Compound & Space group & System & Theory & Remark & Result & experiment \\
\hline
CuInAl$_{3}$GaO$_{8}$ & R3m & -1.5% biaxial strain in the (0001) plane & M06 & - & calculated smallest direct gap 2.353 eV & - \\
Mg$_{2}$CdZnO$_{4}$ & I$\bar{4}$2m & - & PET-OMAD-S+D3(BJ) (machine-learned potential) & - & mean atomic volume 13 Å3/atom & - \\
MgCu$_{4}$S$_{3}$Te$_{2}$ & R3m & - & HSE06 hybrid DFT & - & formation energy from the elements -0.2 eV per atom & - \\
MgCdZn$_{2}$O$_{4}$ & Cmmm & +0.75% shear strain between [010] and [001] & r2SCAN meta-GGA & - & energy difference ΔE with respect to the unstrained lattice -0.007 meV/atom; stress in shear -0.001 GPa & - \\
GaAl4N5 & Imm2 & +1% uniaxial strain along [100], other dimensions held & HSE06 hybrid DFT & - & calculated smallest direct gap 4.458 eV & - \\
Ca5NbO6 & C2/m & +2.4% uniaxial strain along [100] & HSE06 hybrid DFT & - & energy difference ΔE with respect to the unstrained lattice 4.698 meV/atom; σ$_{uniaxial}$ (tensile > 0) 4.787 GPa & - \\
Cs$_{2}$NiO$_{2}$ & I4/mmm & - & DFT-LDA & - & mean atomic volume 24 Å3/atom & - \\
Mn$_{2}$C & Pnnm & - & DFT (PBEsol) & - & lowest zone-center optical phonon frequency (negative if imaginary) 158.8 1/cm & - \\
silicon dioxide (SiO$_{2}$) & Ibam & - & r2SCAN+D3(BJ)-ATM & - & formation energy from the elements -3.0 eV per atom & SiO2 (P3121): formation enthalpy -910.9 kJ/mol (298 K, Kubaschewski thermochemical tables) \\
Zr$_{2}$CrZn$_{3}$ & R$\bar{3}$m & - & WC & - & total magnetic moment per atom 0.0 μ_B/atom & - \\
Ni$_{4}$AgSb & C2/m & - & r2SCAN meta-GGA & without LO-TO splitting & highest optical phonon frequency at Γ 246 1/cm & - \\
Zr2TiGeO8 & Imm2 & - & HSE06 hybrid DFT & - & mean atomic volume 11 Å3/atom & - \\